GaScN2 (C2/m)
functional: PBEsol
crystallographic density Dx: 5.721 g cm⁻³
average nearest-neighbour interatomic distance: 2.131 Å
cell parameter a: 10.21 Å
lattice parameter b: 3.084 Å
cell parameter along the c axis: 5.328 Å
lattice parameter β (conventional cell): 98.87 deg

AlIn7P8 (R3m)
functional: r2SCAN
crystallographic density Dx: 4.465 g cm⁻³
average nearest-neighbour interatomic distance: 2.518 Å
cell parameter a: 4.138 Å
cell parameter along the c axis: 81.16 Å
mean P-site bond distance (CN = 4): 2.535 Å

Mn5Hg2S6Se (Imm2)
functional: HSE06
remark: not the ground state
crystallographic density Dx: 4.644 g cm⁻³
average nearest-neighbour interatomic distance: 2.490 Å
cell parameter a: 4.103 Å
lattice parameter b: 4.103 Å
cell parameter along the c axis: 40.24 Å
mean Mn-site bond distance (CN = 4): 2.476 Å

InLuN2 (I41/amd)
functional: r2SCAN
crystallographic density Dx: 10.04 g cm⁻³
average nearest-neighbour interatomic distance: 2.320 Å
cell parameter a: 4.756 Å
cell parameter along the c axis: 9.290 Å
mean Lu-site bond distance (CN = 6): 2.361 Å

Sn2AsSe (R-3m)
functional: PBEsol
crystallographic density Dx: 6.602 g cm⁻³
average nearest-neighbour interatomic distance: 2.883 Å
cell parameter a: 4.083 Å
cell parameter along the c axis: 20.45 Å
mean Se-site bond distance (CN = 6): 2.963 Å

BeO (F-43m)
functional: r2SCAN
crystallographic density Dx: 3.037 g cm⁻³
average nearest-neighbour interatomic distance: 1.644 Å
cell parameter a: 3.796 Å
mean O-site bond distance (CN = 4): 1.644 Å
measured: BeO (alpha, hexagonal, P63mc): density 3 g/cm³

Ge4As7N (R3)
functional: r2SCAN
crystallographic density Dx: 5.934 g cm⁻³
average nearest-neighbour interatomic distance: 2.264 Å
cell parameter a: 8.623 Å
cell parameter along the c axis: 10.81 Å
average distance from the Ge site to its first coordination shell: 2.442 Å

TaSi2 (Cmcm)
functional: r2SCAN
crystallographic density Dx: 8.796 g cm⁻³
average nearest-neighbour interatomic distance: 2.514 Å
cell parameter a: 3.536 Å
lattice parameter b: 14.23 Å
cell parameter along the c axis: 3.558 Å
mean Ta-site bond distance (CN = 10): 2.707 Å
measured: TaSi2 (P6222): density 9.1 g/cm³ (ceramic, 298 K)

Al2GaN3 (P31m)
functional: r2SCAN
crystallographic density Dx: 4.274 g cm⁻³
average nearest-neighbour interatomic distance: 1.897 Å
cell parameter a: 5.422 Å
cell parameter along the c axis: 5.057 Å
mean N-site bond distance (CN = 4): 1.911 Å

Ta3NaAg2O9 (P-3m1)
functional: r2SCAN
crystallographic density Dx: 8.293 g cm⁻³
average nearest-neighbour interatomic distance: 2.139 Å
cell parameter a: 5.591 Å
cell parameter along the c axis: 6.847 Å
mean Ag-site bond distance (CN = 12): 2.800 Å

Zn2CdMgTeSe3 (Cm)
functional: r2SCAN
crystallographic density Dx: 4.942 g cm⁻³
average nearest-neighbour interatomic distance: 2.531 Å
cell parameter a: 8.376 Å
lattice parameter b: 8.429 Å
cell parameter along the c axis: 7.324 Å
lattice parameter β (conventional cell): 124.8 deg

La3YO (Pm-3m)
functional: r2SCAN
crystallographic density Dx: 6.185 g cm⁻³
average nearest-neighbour interatomic distance: 2.812 Å
cell parameter a: 5.193 Å
mean Y-site bond distance (CN = 12): 3.672 Å

cubic perovskite BaMoO3 (Pm-3m), +1.2% biaxial strain in the (001) plane
functional: r2SCAN
crystallographic density Dx: 6.992 g cm⁻³
average nearest-neighbour interatomic distance: 2.189 Å
minimum first-shell distance around O: 1.999 Å
longest O bond length in the first coordination shell: 2.044 Å
strain along the (001) plane normal: -0.991 %
measured: unstrained BaMoO3 (cubic perovskite, Pm-3m): density 7.08 g/cm³ (theoretical density)

CuNiNb (I4mm)
functional: r2SCAN
crystallographic density Dx: 8.923 g cm⁻³
average nearest-neighbour interatomic distance: 2.553 Å
cell parameter a: 3.151 Å
cell parameter along the c axis: 8.064 Å
mean Nb-site bond distance (CN = 10): 2.634 Å

wurtzite GaP (P63mc)
functional: r2SCAN
crystallographic density Dx: 4.133 g cm⁻³
average nearest-neighbour interatomic distance: 2.357 Å
cell parameter a: 3.840 Å
cell parameter along the c axis: 6.336 Å
shortest Ga nearest-neighbor distance: 2.357 Å
measured: GaP (P63mc): a = 3.839, c = 6.34 Å (nanostructure, powder X-ray diffraction); GaP (zincblende, F-43m): density 4138 kg/m³ (298 K)

ZrSb2 (P4/nmm)
functional: r2SCAN
crystallographic density Dx: 7.532 g cm⁻³
average nearest-neighbour interatomic distance: 3.006 Å
cell parameter a: 4.127 Å
cell parameter along the c axis: 8.665 Å
mean Zr-site bond distance (CN = 9): 3.085 Å

CuInGa4S8 (P-42m)
functional: r2SCAN
crystallographic density Dx: 3.964 g cm⁻³
average nearest-neighbour interatomic distance: 2.301 Å
cell parameter a: 5.215 Å
cell parameter along the c axis: 10.99 Å
mean S-site bond distance (CN = 3): 2.330 Å

SrGeSb2O8 (C2/m)
functional: r2SCAN
crystallographic density Dx: 5.156 g cm⁻³
average nearest-neighbour interatomic distance: 1.923 Å
cell parameter a: 8.170 Å
lattice parameter b: 5.651 Å
cell parameter along the c axis: 7.430 Å
lattice parameter β (conventional cell): 93.14 deg

rock-salt BaO (Fm-3m), +0.5% biaxial strain in the (001) plane
functional: r2SCAN
crystallographic density Dx: 5.944 g cm⁻³
average nearest-neighbour interatomic distance: 2.761 Å
minimum first-shell distance around O: 2.761 Å
longest O bond length in the first coordination shell: 2.785 Å
strain along the (001) plane normal: -0.358 %
measured: unstrained BaO (rock salt, Fm-3m): density 5.992 g/cm³ (298 K, X-ray density)

ScEu4Ba (P4/mmm)
functional: PBEsol
crystallographic density Dx: 5.811 g cm⁻³
average nearest-neighbour interatomic distance: 3.562 Å
cell parameter a: 3.941 Å
cell parameter along the c axis: 14.54 Å
mean Sc-site bond distance (CN = 12): 3.559 Å

InLiS (Cmcm)
functional: r2SCAN
crystallographic density Dx: 3.774 g cm⁻³
average nearest-neighbour interatomic distance: 2.547 Å
cell parameter a: 3.835 Å
lattice parameter b: 14.11 Å
cell parameter along the c axis: 5.001 Å
mean Li-site bond distance (CN = 4): 2.546 Å

Rb3CsC4N4 (Fmm2)
functional: HSE06
crystallographic density Dx: 2.432 g cm⁻³
average nearest-neighbour interatomic distance: 1.805 Å
cell parameter a: 9.196 Å
lattice parameter b: 13.25 Å
cell parameter along the c axis: 11.06 Å
avg. distance from Rb to its 8 NNs: 3.244 Å

Sr3Ba3P3I2Cl (Cm)
functional: r2SCAN
crystallographic density Dx: 4.033 g cm⁻³
average nearest-neighbour interatomic distance: 3.162 Å
cell parameter a: 7.989 Å
lattice parameter b: 13.83 Å
cell parameter along the c axis: 8.310 Å
lattice parameter β (conventional cell): 108.6 deg

BaCsBr3 (R-3c)
functional: HSE06
crystallographic density Dx: 3.583 g cm⁻³
average nearest-neighbour interatomic distance: 3.279 Å
cell parameter a: 8.843 Å
cell parameter along the c axis: 20.94 Å
mean Ba-site bond distance (CN = 6): 3.194 Å
measured: BaCsBr3 (phase not stated): density 3.8 g/cm³ (single crystal, Eu-doped)

CuCdBa (P-6m2)
functional: r2SCAN
crystallographic density Dx: 5.891 g cm⁻³
average nearest-neighbour interatomic distance: 2.995 Å
cell parameter a: 4.696 Å
cell parameter along the c axis: 4.624 Å
mean Cd-site bond distance (CN = 3): 2.711 Å

IrLaCa2Sr (P4/mmm)
functional: r2SCAN
crystallographic density Dx: 4.480 g cm⁻³
average nearest-neighbour interatomic distance: 3.061 Å
cell parameter a: 5.790 Å
cell parameter along the c axis: 5.517 Å
mean Ir-site bond distance (CN = 6): 2.849 Å

BaRa3Pd2O6 (C2)
functional: r2SCAN
crystallographic density Dx: 8.392 g cm⁻³
average nearest-neighbour interatomic distance: 2.287 Å
cell parameter a: 5.734 Å
lattice parameter b: 13.54 Å
cell parameter along the c axis: 5.734 Å
lattice parameter β (conventional cell): 92.32 deg

Na2RbCs3P2 (P3m1)
functional: r2SCAN
crystallographic density Dx: 3.244 g cm⁻³
average nearest-neighbour interatomic distance: 3.327 Å
cell parameter a: 5.275 Å
cell parameter along the c axis: 12.57 Å
avg. distance from Rb to its 11 NNs: 3.695 Å
avg. distance from Cs to its 11 NNs: 3.804 Å

MoVTaS6 (P3m1)
functional: rVV10
crystallographic density Dx: 5.126 g cm⁻³
average nearest-neighbour interatomic distance: 2.441 Å
cell parameter a: 3.271 Å
cell parameter along the c axis: 18.18 Å
mean V-site bond distance (CN = 6): 2.398 Å

SrSb3 (C2/m)
functional: r2SCAN
crystallographic density Dx: 5.495 g cm⁻³
average nearest-neighbour interatomic distance: 2.976 Å
cell parameter a: 13.07 Å
lattice parameter b: 8.755 Å
cell parameter along the c axis: 5.187 Å
lattice parameter β (conventional cell): 112.7 deg

Zr3Te4 (R-3m)
functional: rVV10
crystallographic density Dx: 6.443 g cm⁻³
average nearest-neighbour interatomic distance: 2.943 Å
cell parameter a: 4.084 Å
cell parameter along the c axis: 41.97 Å
mean Zr-site bond distance (CN = 6): 2.955 Å

RhCu5Nb6 (C2/m)
functional: r2SCAN
crystallographic density Dx: 9.067 g cm⁻³
average nearest-neighbour interatomic distance: 2.724 Å
cell parameter a: 9.688 Å
lattice parameter b: 5.454 Å
cell parameter along the c axis: 7.570 Å
lattice parameter β (conventional cell): 116.4 deg